Computed values

r²SCAN gives AlHfZrNbO₈ (#82) a conduction-band effective mass of 1.42 mₑ.

optB86b-vdW predicts that Pb2SnSiCl12 (C2) has a conduction-band effective mass of 1.51 mₑ.

PBE+D4 predicts that a 2D sheet of In₄TeSSe₂ (#8) (1L nanosheet) has a conduction-band effective mass of 0.20 mₑ.

PBE+D3(BJ) predicts that a 2D sheet of ordered MoS₀.₅Se₁.₅ (#11) (1L nanosheet) has a conduction-band effective mass of 0.63 mₑ.

rev-vdW-DF2 gives a 2D sheet of PbBr₂ (#62) (1L nanosheet) a conduction-band effective mass of 0.33 mₑ.

RPBE gives CaMgWMoO₈ (#82) a conduction-band effective mass of 2.04 mₑ.

GGA-PBEsol gives BiSbSe₂Te (#160) a conduction-band effective mass of 0.13 mₑ.

GGA-PBEsol predicts that Sc₂Ge₄TaNbO₁₆ (#5) has a conduction-band effective mass of 2.81 mₑ.

r²SCAN+D3(BJ) gives a sheet of β-PbO (Pbcm) (3 layers) a conduction-band effective mass of 0.34 mₑ.

GGA-PBE gives Li₂SeO₄ (#14) a conduction-band effective mass of 0.73 mₑ.

rev-vdW-DF2 gives a 2D sheet of CdMnCl₄ (#12) (2-layer slab) (remark: doubtful) a conduction-band effective mass of 1.86 mₑ.

rSCAN predicts that Ti₄PdPt₃Sn₂Si₂ (#35) has a conduction-band effective mass of 1.63 mₑ.

PBE+rVV10L gives a 2D sheet of BiSbTe₃ (#160) (2-layer slab) a conduction-band effective mass of 0.08 mₑ.

optB88-vdW predicts that 1T-HfSe₂ has a conduction-band effective mass of 0.46 mₑ.

rev-vdW-DF2 predicts that a sheet of TlInAl2Br8 (P-1) (1 layer) has a conduction-band effective mass of 0.58 mₑ.

vdW-DF-cx gives a sheet of LaOI (P4/nmm) (2 layers) a conduction-band effective mass of 0.67 mₑ.

rSCAN predicts that a 2D sheet of ZrSn₂Se₅S has a conduction-band effective mass of 0.56 mₑ.

PBEsol+D3(BJ) predicts that a 2D sheet of Bi₂Te₂S (#166) (1L nanosheet) has a conduction-band effective mass of 0.09 mₑ.

GGA-PBE gives InGaP2 (Amm2) a conduction-band effective mass of 0.07 mₑ. Experimentally, InGaP2 (alloy, F-43m) has an electron mass of 0.092 m_e (film, optically detected cyclotron resonance).

GGA-PBE predicts that Sc₃AlO₆ (#146) has a conduction-band effective mass of 2.38 mₑ.

GGA-PBEsol gives ZrHf2GeO8 (Pmm2) a conduction-band effective mass of 0.72 mₑ.

SCAN gives Sc2AlGaO6 (Cm) a conduction-band effective mass of 0.56 mₑ.

LDA gives a 2D sheet of hexagonal MoTe₂ (3-layer slab) a conduction-band effective mass of 0.48 mₑ.

GGA-PBE predicts that TiRuO₃ (#161) has a conduction-band effective mass of 1.35 mₑ.

WC gives MgCdSnGeO₆ (#146) a conduction-band effective mass of 0.23 mₑ.

GGA-PBEsol predicts that ScIn₃Ga₂N₆ (#8) has a conduction-band effective mass of 0.13 mₑ.

GLLB-SC gives Cd₃ZnTe₃Se (#38) a conduction-band effective mass of 0.09 mₑ.

vdW-DF-C09 gives α-GeS a conduction-band effective mass of 0.23 mₑ.

GGA-PBE gives a 2D sheet of Sn₃S₂Se₄ (#146) (2-layer slab) a conduction-band effective mass of 0.33 mₑ.

GGA-PBE predicts that SnGe₃S₂Te₂ (#6) has a conduction-band effective mass of 0.18 mₑ.

GGA-PBE predicts that ScAlGa₆O₁₂ (#1) has a conduction-band effective mass of 0.29 mₑ.

rSCAN predicts that HfSnW₂O₁₀ (#6) (remark: doubtful) has a conduction-band effective mass of 1.02 mₑ.